First-principles data

At the DFT-PBE level, rock-salt potassium hydride shows a Hill-averaged Poisson ratio of 0.195, a longitudinal acoustic velocity (polycrystalline average) of 4.408 km/s, a vt (polycrystal) of 2.712 km/s and a Debye temperature ΘD from the average sound velocity of 312.7 K.
Experiment gives LiIrGa2 (Fm-3m) a volume of 13.53 Å³/atom (diffraction). At the DFT-PBEsol level, LiIrGa2 [Fm-3m] shows a V/N of 14 A^3/atom.